Simulation summary

Q: What does DFT-LDA give for CdSnSe2 in P-6m2 (at 6 GPa)?
A: The density of states within about 0.2 eV of the Fermi energy is 0.448 states/eV per atom.

Experiment gives PbFCl (matlockite, P4/nmm) a refractive index of 2.1 (at 589 nm).
Task: estimate the GGA-PBE result for PbFCl in P6_3/mmc.
Answer: lowest q = 0 optical phonon frequency ν_opt (minus sign if imaginary) 23.89 cm^-1, mean clamped-ion dielectric constant 4.536, zero-frequency electronic refractive index (directional average) 2.130 and double refraction (ne − no) -0.001

Task: estimate the r2SCAN meta-GGA result for SnGeO4 in Cmmm.
Answer: volume 11 Å³/atom

Q: What does DFT-LDA give for a sheet of MoS3?
A: The EA is 5.7 eV.

Q: What does GGA-PBEsol give for VLuO3 in Pm-3m (at the lattice parameters of LaVO3)?
A: The density of states within about 0.2 eV of the Fermi energy is 0.628 states/eV per atom and the spin polarization near EF is 32.16 %.

Task: estimate the rev-vdW-DF2 result for Mo2Se3Te in P3m1 (-0.8% biaxial strain in the (0001) plane).
Answer: me* 0.53 mₑ

Q: What does PBE+U give for Ni2Mg3SrO6 in Cm?
A: The heat of formation is -2.3 eV per atom.

As measured, GaN (P63mc) has an electronic permittivity of 5.3 and a refractive index of 2.33 (hexagonal, at 1240 nm, at 1 eV).
Task: estimate the GGA-PBE result for wurtzite GaN in P63mc.
Answer: lowest q = 0 optical phonon frequency ν_opt (minus sign if imaginary) 136.0 cm^-1, mean clamped-ion dielectric constant 5.965 and zero-frequency electronic refractive index (directional average) 2.442

Task: estimate the PBE+D3 result for CuRb2AsCl6 in P-3m1 (remark: doubtful: it includes the strain energy of another functional's geometry).
Answer: heat of formation -1.3 eV per atom

Task: estimate the GGA-PBE result for PtCu in P4/mmm.
Answer: heat of formation -0.1 eV per atom

Q: What does MACE-MPA-0 (machine-learned potential) give for SnTiBa2O6 in P4/mmm (biaxial ε∥ = +1%, (110) plane)?
A: The strain-induced change in total energy is 2.309 meV per atom and the mean in-plane normal stress in the tension-positive convention is 2.623 GPa.

Experimentally, RhY (Pm-3m) has a volume of 19.77 Å³/atom (diffraction).
Task: estimate the PET-MAD-S 1.6 (machine-learned potential) result for CsCl-type RhY.
Answer: volume 20 Å³/atom

Q: What does mBJ give for Zn2Cd2MgS5 in R3m (at p = 6 GPa)?
A: The me* is 0.29 mₑ.

Q: What does PET-OMat-S (machine-learned potential) give for RuNi in R-3m (+1.6% biaxial strain in the (0001) plane, other dimensions held)?
A: The strain-induced change in total energy is 11.17 meV per atom and the mean in-plane normal stress in the tension-positive convention is 8.616 GPa.

Task: estimate the DFT-LDA result for NiPd in P-6m2 (biaxial ε∥ = -0.75%, (10-10) plane).
Answer: density of states within about 0.2 eV of the Fermi energy 2.028 states/eV per atom, avg. Fermi velocity vF 1.930 10⁵ m/s, spin polarization near EF -80.97 % and largest local magnetic moment (spin contribution) 0.818 μ_B

Q: What does GGA-PBE give for Na4Cl3Br in I4/mmm (biaxial ε∥ = -0.75%, (100) plane) (remark: without LO-TO splitting)?
A: The highest-frequency Γ mode without LO–TO splitting is 193 cm^-1.

Task: estimate the GGA-PBE result for Pb3SSe2 in I4/mmm.
Answer: calculated band gap Eg 0.2 eV

Task: estimate the vdW-DF-cx result for W3MoS2Te6 in Pm (at 4 GPa).
Answer: density of states within about 0.4 eV of the Fermi energy 0.311 states/eV per atom

When Rb (cubic, Im-3m) is measured, the bulk modulus is 2.6 GPa (298 K).
Q: What does MACE-MPA-0 (machine-learned potential) give for hcp Rb?
A: The bulk elastic modulus is 3 GPa.

Task: estimate the MACE-MPA-0 (machine-learned potential) result for PtNa3O2 in P4_2/mnm.
Answer: volume 17 Å³/atom

Q: What does HSE06@PBE give for SnBaN2C2S2Cl2 in Pm (biaxial ε∥ = -0.8%, (001) plane) (remark: doubtful: the step to a band edge, which was taken from another method's bands, may not hold here)?
A: The calculated direct gap Eg,dir is 3.680 eV.

Q: What does PET-OMAD-S (machine-learned potential) give for GaSc2Y2N5 in C2/m (remark: without LO-TO splitting)?
A: The highest-frequency Γ mode without LO–TO splitting is 638 cm^-1.

Task: estimate the DFT-LDA result for Fe2PtNi in P3m1.
Answer: net spin moment 1.5 μB/atom

Q: What does GFN1-xTB (tight binding) give for Ga8P7As in R3 (biaxial ε∥ = +1%, (0001) plane)?
A: The volume is 21 Å³/atom.